r2SCAN0 run on β-AgI (P63mc) finished: B0 = 28 GPa; vs experiment: bulk modulus 24 GPa (295 K)